Calculated properties

| Formula | Space group | Case | Method | Calculated E_gap [eV] | experiment |
|---|---|---|---|---|---|
| hexagonal Kr | P6_3/mmc | - | HSE06+D3 | 8.65 | Kr (solid, Fm-3m): band gap = 11.7 eV (20 K, optical absorption) |
| monoclinic silver gold cadmium antimonide (Ag7AuCd2Sb) | Cm | - | DFT-HSE06 | 0.00 | - |
| cubic Xe | Im-3m | under 1 GPa pressure | GW (G0W0@HSE06) | 9.52 | Xe (solid) at ambient pressure: band gap = 9.3 eV (at normal density) |
| orthorhombic BaCaMg2Bi4 intermetallic | Imma | - | DFT-HSE06 | 0.00 | - |
| tetragonal Zr8W intermetallic | I4/mmm | under biaxial strain of -1% in the (001) plane | HSE12 | 0.00 | - |
| monoclinic ZnWO4 | - | under 5 GPa pressure | DFT-PBEsol | 2.78 | - |
| rhombohedral potassium chromium fluoride (KCrF6) | R-3 | magnetic ordering: 120° spiral | HISS | 4.08 | - |
| monoclinic Hf7Mn2 intermetallic | C2/m | - | DFT-r2SCAN | 0.00 | - |
| NbSe2Cl2 | - | atomically thin sheet | GW (G0W0@r2SCAN) | 3.04 | - |
| trigonal tungsten vanadium carbide (WV4C5) | P3m1 | - | rMS-RPBEl | 0.00 | - |
| tetragonal MgCu2SiS4 | I-42m | - | DD-r2SCANH | 3.23 | MgCu2SiS4 (Pmn21): band gap = 3.2 eV (powder, UV/Vis/NIR diffuse reflectance) |
| trigonal TiSn3SSe7 | P3m1 | under biaxial strain of +0.75% in the (0001) plane | rVV10 | 0.00 | - |
| orthorhombic Sr3PSb | Pmmn | - | DD-r2SCANH | 1.58 | - |
| Co2C | Pnnm | - | DFT-PBEsol | 0.00 | - |
| orthorhombic PtZn7Cd intermetallic | Fmm2 | - | HSEsol | 0.00 | - |
| trigonal strontium magnesium hydride (Sr2MgH6) | P-3m1 | - | DFT-PBEsol | 2.49 | - |
| tetragonal sodium uranium fluoride (Na2UF8) | I4/mmm | - | DFT-HSE06 | 4.88 | - |
| tetragonal AgCuCdSiTe4 | I-4 | - | DFT-HSE06 | 1.16 | - |
| trigonal Au3AgIn2 intermetallic | P3m1 | - | DFT-HSE06 | 0.00 | - |
| C7H13Cl2N | P212121 | - | PBEsol+D3 | 4.94 | - |
| trigonal indium zirconium chloride (In2ZrCl6) | P-31m | under 3 GPa pressure | r2SCAN+rVV10 | 1.73 | - |
| Mg2Nb2O7 | C2/m | - | DFT-r2SCAN | 3.85 | - |
| orthorhombic NiFeCo6 intermetallic | Cmmm | - | AM05 | 0.00 | - |
| VCrB4 | Pmma | - | HSE12s | 0.00 | - |